First-principles data

Formula & Space group & Case & Method & Remark & Result & lab value \\
\hline
MnP-type NiSi & - & (001) face, slab thickness = 8.4 Å & DFT-PBE & - & mean distance to the nearest neighbour 2.283 Å; distance between the film's outermost nuclei 7.142 Å; shortest distance between two atoms 2.259 Å & - \\
Al$_{5}$Ni$_{2}$ & C2/m & - & optB88-vdW & - & density of states within about 0.4 eV of the Fermi level 0.342 states/eV per atom & - \\
ordered Zr$_{0.5}$Ti$_{0.5}$Si & Pmc2$_{1}$ & Hf-for-Zr substitution, 12.5% Hf doping & DFT-r2SCAN & - & density of states within about 0.4 eV of the Fermi level 0.345 states/eV per atom & - \\
GaAl$_{5}$N$_{6}$ & P31m & Cd-for-Al substitution (site 2 of 2), 6.67% Cd doping & r²SCAN+rVV10 & - & largest spin moment on one atom 0.162 μB & - \\
fluorite-type CoSi2 & Fm-3m & (111) surface, 9.2 Å film & DFT-PBEsol & - & surface energy 1.8 J/m2 & - \\
Ta & Im$\bar{3}$m & - & DFT (LDA) & - & density of states within about 0.2 eV of the Fermi level 1.371 states/eV per atom; mean Fermi velocity 5.903 10⁵ m/s & - \\
NbC & F$\bar{4}$3m & neutral missing C atom, 32-atom simulation cell, Nb-rich chemical potentials & SevenNet-0 (machine-learned potential) & - & formation energy 0.3 eV & - \\
CsCl-type KI & - & (110) face, slab thickness = 6.1 Å & DFT-PBE & - & ionization energy 5.1 eV & KI (Fm-3m): ionisation energy = 7.3 eV (photoemission threshold) \\
Cu3Au-type Au$_{3}$Pd & - & - & vdW-DF2 & - & formation energy -0.1 eV/atom & Au3Pd (alloy, Fm-3m): formation enthalpy = -32 kJ/mol (298 K, direct reaction calorimetry) \\
ordered Sn$_{0.3}$Ge$_{0.6}$Si$_{0.1}$ & Cm & neutral missing Sn atom (site 2 of 3), relative to the pure elements, supercell of 30 atoms & PET-MAD-S 1.6 (machine-learned potential) & - & formation energy 2.4 eV & - \\
MoW$_{2}$Nb$_{2}$ & I4/mmm & - & SevenNet-0 (machine-learned potential) & - & formation energy -0.2 eV/atom & - \\
HfZrO4 & Pc & neutral O vacancy (site 4 of 4), 24-atom cell & DFT-PBEsol & - & calculated widest gap near the Fermi level 2.837 eV; calculated gap between filled and empty levels 0.660 eV & - \\
TiNbO4 & P-421m & - & DFT (LDA) & - & density of states within about 0.4 eV of the Fermi level 0.514 states/eV per atom & - \\
ordered PbZr$_{0.5}$Ti$_{0.5}$O$_{3}$ & Amm2 & (010) face, slab thickness = 12.0 Å & HSEsol & - & calculated band gap 3.4 eV & - \\
Zr$_{3}$Rb$_{2}$OF$_{12}$ & R$\bar{3}$m & Tl-for-Rb substitution (site 3 of 3), 1 out of 4 & DFT-PBEsol & - & lattice constant a 7.716 Å; lattice constant c 29.72 Å; mean distance from the doped site to its 6 nearest neighbours 2.837 Å; change in volume per atom -0.194 % & - \\
wurtzite ZnTe & P6$_{3}$mc & - & DFT-PBEsol & - & lattice constant a 4.280 Å; lattice constant c 7.047 Å & a = 4.31, c = 7.09 Å (wurtzite, 298 K) \\
VNbO$_{5}$ & Cc & - & DFT-PBEsol & - & lattice constant a 12.33 Å; lattice constant b 4.775 Å; lattice constant c 5.491 Å; β of the conventional cell 104.5 ° & - \\
ordered MoS$_{0.25}$Te$_{1.75}$ & Pm & - & PBE+D3(BJ) & - & mean spacing of the layers 13.16 Å & - \\
ordered Sn$_{0.4}$Ge$_{0.6}$ & Cm & Sb-for-Ge substitution (site 5 of 6), 5.56% Sb doping & DFT-PBEsol & - & density of states within about 0.4 eV of the Fermi level 0.131 states/eV per atom & - \\
ordered SrNiSi$_{0.5}$Ge$_{0.5}$ & Pmm2 & - & BLYP & - & density of states within about 0.4 eV of the Fermi level 0.804 states/eV per atom & - \\
ordered Ge$_{0.5}$Sn$_{0.5}$O$_{2}$ & Cmmm & - & SevenNet-l3i5 (machine-learned potential) & - & volume 11 Å³/atom & - \\
PbSiGeC & I2$_{1}$2$_{1}$2$_{1}$ & - & DFT-PBEsol & - & mean distance from C to its 4 nearest neighbours 2.130 Å & - \\
ScNaSTe & R3m & - & DFT-PBE & - & formation energy -1.4 eV/atom & - \\
GaAl3O6 & R3 & neutral Al vacancy (site 1 of 3), 40-atom cell & DFT-PBEsol & - & largest spin moment on one atom 0.345 μB & - \\
alpha-CaF$_{2}$ & - & O-for-F substitution, 1 out of 32 & DFT-r2SCAN & - & lattice constant a 5.445 Å; mean distance from the doped site to its 4 nearest neighbours 2.382 Å; change in volume per atom 0.313 % & - \\
NiSi$_{2}$ & Fm$\bar{3}$m & - & DFT-PBE & - & density of states within about 0.2 eV of the Fermi level 0.287 states/eV per atom; mean Fermi velocity 6.626 10⁵ m/s & - \\
PtSn$_{3}$Se$_{8}$ & P$\bar{3}$m1 & As-for-Se substitution (site 3 of 4), 4.17% As doping & r²SCAN+rVV10 & - & lattice constant a 3.813 Å; lattice constant c 23.43 Å; mean distance from the doped site to its 3 nearest neighbours 2.695 Å; change in volume per atom -2.025 % & - \\
ordered In$_{0.5}$Ga$_{0.5}$Se & P6$_{3}$mc & sheet, 1-layer-thick film & PBE+D3(BJ) & doubtful & electron affinity 4.2 eV & - \\
ordered Ga$_{0.8}$Al$_{0.2}$As$_{0.8}$Sb$_{0.2}$ & Cm & - & DFT-r2SCAN & - & mean electron effective mass 0.06 m_e & - \\
fluorite-type Al2Cu & Fm-3m & - & DFT-PBEsol & - & density of states within about 0.2 eV of the Fermi level 0.280 states/eV per atom; mean Fermi velocity 11.39 10⁵ m/s & - \\
δ-WN & P$\bar{6}$m2 & (11$\bar{2}$0) face, slab thickness = 4.3 Å & DFT-PBE & - & mean distance to the nearest neighbour 2.110 Å; distance between the film's outermost nuclei 2.701 Å; shortest distance between two atoms 2.084 Å & - \\
NbVC$_{2}$ & P4/mmm & (110) face, slab thickness = 8.7 Å & DFT-PBEsol & - & work function 3.9 eV & - \\